DFT results

Compound  Symmetry  measured  Functional  Result
Yb<sub>4</sub>Sb<sub>2</sub>O  #139  -  r²SCAN+rVV10  net magnetization 0.0 Bohr magnetons per atom
Ca<sub>2</sub>NCl (calcium nitride chloride)  #166  -  HSE06 hybrid DFT  calculated E<sub>g</sub> (direct) 3.50 eV
LiMgB  P63/mmc  -  r2SCAN meta-GGA  modulus of rigidity 32 GPa; E 76 GPa
CsTaCl<sub>6</sub> (caesium hexachlorotantalate)  #132  -  r2SCAN meta-GGA  ρ 3.10 g/cc; energy relative to competing phases 50 meV per atom; E<sub>coh</sub> per atom 3.86 eV atom⁻¹
KBa<sub>4</sub>Sb<sub>3</sub>O  #140  -  DFT (PBE)  formation energy -1.4 eV atom⁻¹
Zr2Ni2AlSb  P-4m2  -  DFT (PBE)  cell volume per atom 18 Å³ per atom
LaPt2Sn  P63/mmc  -  r2SCAN meta-GGA  ρ 12.11 g/cc; energy relative to competing phases 54 meV per atom; E<sub>coh</sub> per atom 5.65 eV atom⁻¹; DOS at E<sub>F</sub> 0.50 per eV per atom
TlFeS<sub>2</sub>  #46  TlFeS2 (C2/m): ordered moment 1.85 μB (powder, for Fe, neutron diffraction)  HSE06 hybrid DFT  maximum atomic magnetic moment μ<sub>max</sub> 3.67 μ_B; magnetization 0.00 T; energy advantage of parallel spin alignment over the best alternative arrangement -394 meV per magnetic atom
ReO<sub>3</sub> (rhenium(VI) oxide)  #191  -  r2SCAN meta-GGA  maximum atomic magnetic moment μ<sub>max</sub> 0.18 μ_B; magnetization 0.09 T; absolute spin polarisation at the Fermi level 69 %; energy advantage of parallel spin alignment over the best alternative arrangement 0.0 meV per magnetic atom
ZnBe<sub>2</sub>N<sub>2</sub>  #139  -  HSE06 hybrid DFT  net magnetization 0.0 Bohr magnetons per atom
CsLu<sub>2</sub>AuO<sub>4</sub>  #187  -  HSE06 hybrid DFT  net magnetization 0.0 Bohr magnetons per atom
AgCoF3  Cmmm  -  r²SCAN+U  cell volume per atom 12 Å³ per atom
BeBO2F  P-6m2  -  HSE06 hybrid DFT  calculated E<sub>g</sub> (direct) 8.22 eV
MnFeCo<sub>2</sub>P<sub>4</sub>  #26  -  r2SCAN meta-GGA  net magnetization 0.2 Bohr magnetons per atom
PdAs2  Pa-3  -  r2SCAN meta-GGA  energy of the top of the occupied d states -2.68 eV
Ba<sub>2</sub>GaSnN  #11  -  r²SCAN+rVV10  net magnetization 0.0 Bohr magnetons per atom